Computed values

orthorhombic MgNiPtO4 [Imma]; r2SCAN+U; G-modulus 57.1 GPa; elastic modulus (E) 154 GPa; negative ratio of transverse to axial strain 0.35; density 7.33 g/cm3; bulk modulus of elasticity 167 GPa; AU 0.63
monoclinic Ba3Fe2Ge4O14 [C2]; r2SCAN+U; G-modulus 35.6 GPa; elastic modulus (E) 94.3 GPa; negative ratio of transverse to axial strain 0.33; density 5.17 g/cm3; bulk modulus of elasticity 88.2 GPa; AU 1.2
orthorhombic Na2CrO4 (disodium chromate) [Cmcm]; r²SCAN; G-modulus 22.1 GPa; elastic modulus (E) 57.0 GPa; negative ratio of transverse to axial strain 0.29; density 2.84 g/cm3; bulk modulus of elasticity 43.7 GPa; AU 0.99 [expt.: density 2.7 g/cm³]
tetragonal FeAl3 (iron trialuminide) [P42/mnm]; r²SCAN; G-modulus 82.2 GPa; elastic modulus (E) 201 GPa; negative ratio of transverse to axial strain 0.22; density 3.73 g/cm3; bulk modulus of elasticity 119 GPa; AU 0.90 [expt.: FeAl3 (C2/m): Young's modulus 130 GPa, density 3.89 g/cm³]
orthorhombic Sc3CuN [Imma]; r²SCAN; G-modulus 67.2 GPa; elastic modulus (E) 169 GPa; negative ratio of transverse to axial strain 0.26; density 4.34 g/cm3; bulk modulus of elasticity 117 GPa; AU 0.08
K2PtC2 [P-3m1]; r²SCAN; G-modulus 19.7 GPa; elastic modulus (E) 51.4 GPa; negative ratio of transverse to axial strain 0.30; density 4.16 g/cm3; bulk modulus of elasticity 29.6 GPa; AU 15
orthorhombic Ca3InAs3 [Pnma]; r2SCAN+rVV10; G-modulus 31.4 GPa; elastic modulus (E) 77.9 GPa; negative ratio of transverse to axial strain 0.24; density 4.27 g/cm3; bulk modulus of elasticity 49.1 GPa; AU 0.24
monoclinic BiIn3S4 [Cc]; r2SCAN+rVV10; G-modulus 15.8 GPa; elastic modulus (E) 41.6 GPa; negative ratio of transverse to axial strain 0.31; density 5.57 g/cm3; bulk modulus of elasticity 35.8 GPa; AU 0.58
Y2CoIr3Ga4 [P-4m2]; r²SCAN; G-modulus 30.8 GPa; elastic modulus (E) 86.1 GPa; negative ratio of transverse to axial strain 0.40; density 10.4 g/cm3; bulk modulus of elasticity 141 GPa; AU 0.36
orthorhombic ErAu [Cmcm]; r²SCAN; G-modulus 16.9 GPa; elastic modulus (E) 48.0 GPa; negative ratio of transverse to axial strain 0.42; density 13.2 g/cm3; bulk modulus of elasticity 94.8 GPa; AU 24
monoclinic Ca2AlF8 [C2/m]; r²SCAN; G-modulus 28.3 GPa; elastic modulus (E) 75.1 GPa; negative ratio of transverse to axial strain 0.33; density 3.11 g/cm3; bulk modulus of elasticity 68.4 GPa; AU 6.9
monoclinic Y3NiSi3 [C2/m]; r²SCAN; G-modulus 67.4 GPa; elastic modulus (E) 165 GPa; negative ratio of transverse to axial strain 0.22; density 4.93 g/cm3; bulk modulus of elasticity 98.5 GPa; AU 0.13
orthorhombic CaLaCu2 [Amm2]; r²SCAN; G-modulus 12.9 GPa; elastic modulus (E) 35.2 GPa; negative ratio of transverse to axial strain 0.37; density 5.22 g/cm3; bulk modulus of elasticity 41.8 GPa; AU 1.3
CaSn2Te3 [Immm]; r2SCAN+rVV10; G-modulus 27.0 GPa; elastic modulus (E) 67.4 GPa; negative ratio of transverse to axial strain 0.25; density 5.69 g/cm3; bulk modulus of elasticity 44.9 GPa; AU 2.3
rhombohedral Sr3Ir7Ga2 [R-3m]; r²SCAN; G-modulus 68.6 GPa; elastic modulus (E) 181 GPa; negative ratio of transverse to axial strain 0.32; density 13.2 g/cm3; bulk modulus of elasticity 165 GPa; AU 0.24
Cu2ZnAlTe4 [I-42m]; r2SCAN+rVV10; G-modulus 18.6 GPa; elastic modulus (E) 50.4 GPa; negative ratio of transverse to axial strain 0.35; density 5.68 g/cm3; bulk modulus of elasticity 57.9 GPa; AU 0.77
hexagonal Ba2Pt7Al12 [P-6]; r²SCAN; G-modulus 44.4 GPa; elastic modulus (E) 118 GPa; negative ratio of transverse to axial strain 0.33; density 8.72 g/cm3; bulk modulus of elasticity 114 GPa; AU 0.04
MgVO3 [Pnma]; r2SCAN+U; G-modulus 115 GPa; elastic modulus (E) 290 GPa; negative ratio of transverse to axial strain 0.26; density 4.30 g/cm3; bulk modulus of elasticity 195 GPa; AU 0.20
orthorhombic ScHf2N2 [Immm]; r²SCAN; G-modulus 113 GPa; elastic modulus (E) 281 GPa; negative ratio of transverse to axial strain 0.24; density 10.2 g/cm3; bulk modulus of elasticity 175 GPa; AU 0.52
orthorhombic Te2Br (ditellurium bromide) [Pnma]; r2SCAN+rVV10; G-modulus 11.9 GPa; elastic modulus (E) 30.3 GPa; negative ratio of transverse to axial strain 0.27; density 5.56 g/cm3; bulk modulus of elasticity 19.9 GPa; AU 1.8 [expt.: density 5.61 g/cm³ (single crystal, observed density, direct density measurement)]
orthorhombic PbPdO2 (lead palladium oxide) [Imma]; r²SCAN; G-modulus 21.6 GPa; elastic modulus (E) 60.4 GPa; negative ratio of transverse to axial strain 0.40; density 9.43 g/cm3; bulk modulus of elasticity 89.4 GPa; AU 9.4
tetragonal YZr2Ga9 [P4/mmm]; r²SCAN; G-modulus 39.5 GPa; elastic modulus (E) 104 GPa; negative ratio of transverse to axial strain 0.31; density 7.03 g/cm3; bulk modulus of elasticity 93.2 GPa; AU 0.01
hexagonal TiCr6P4 [P-6m2]; r²SCAN; G-modulus 99.2 GPa; elastic modulus (E) 242 GPa; negative ratio of transverse to axial strain 0.22; density 5.77 g/cm3; bulk modulus of elasticity 141 GPa; AU 0.22
tetragonal GdAg2 [I4/mmm]; r²SCAN; G-modulus 28.4 GPa; elastic modulus (E) 76.1 GPa; negative ratio of transverse to axial strain 0.34; density 9.49 g/cm3; bulk modulus of elasticity 78.1 GPa; AU 1.1
Sr2MnCu3Ge4 [P-4m2]; r²SCAN; G-modulus 42.1 GPa; elastic modulus (E) 106 GPa; negative ratio of transverse to axial strain 0.26; density 6.25 g/cm3; bulk modulus of elasticity 75.1 GPa; AU 0.15
triclinic C8H16CuN8Ni [P-1]; r2SCAN+rVV10; G-modulus 7.2 GPa; elastic modulus (E) 18.5 GPa; negative ratio of transverse to axial strain 0.29; density 1.83 g/cm3; bulk modulus of elasticity 13.9 GPa; AU 2.3
monoclinic NbVO4 [P21/c]; r2SCAN+U; G-modulus 101 GPa; elastic modulus (E) 264 GPa; negative ratio of transverse to axial strain 0.30; density 5.17 g/cm3; bulk modulus of elasticity 218 GPa; AU 1.5
InSe [Pmmn]; r2SCAN+rVV10; G-modulus 19.1 GPa; elastic modulus (E) 49.8 GPa; negative ratio of transverse to axial strain 0.30; density 5.87 g/cm3; bulk modulus of elasticity 41.9 GPa; AU 0.31 [expt.: InSe (3-layer polytype, R3m): bulk modulus 35 GPa (ultrasonic measurement); InSe (rhombohedral, R3m): density 5.53 g/cm³]
AsO2 [Pnma]; r2SCAN+rVV10; G-modulus 22.9 GPa; elastic modulus (E) 58.7 GPa; negative ratio of transverse to axial strain 0.28; density 4.42 g/cm3; bulk modulus of elasticity 36.2 GPa; AU 2.0
Mg3Mn4O7 [Immm]; r2SCAN+U; G-modulus 88.6 GPa; elastic modulus (E) 225 GPa; negative ratio of transverse to axial strain 0.27; density 4.66 g/cm3; bulk modulus of elasticity 161 GPa; AU 0.20
monoclinic CsB7O10(OH)2 [C2/c]; r²SCAN; G-modulus 15.7 GPa; elastic modulus (E) 41.1 GPa; negative ratio of transverse to axial strain 0.31; density 2.58 g/cm3; bulk modulus of elasticity 33.6 GPa; AU 4.3
triclinic Ba7Nb3O15 [P1]; r²SCAN; G-modulus 28.3 GPa; elastic modulus (E) 75.6 GPa; negative ratio of transverse to axial strain 0.34; density 5.89 g/cm3; bulk modulus of elasticity 76.8 GPa; AU 0.67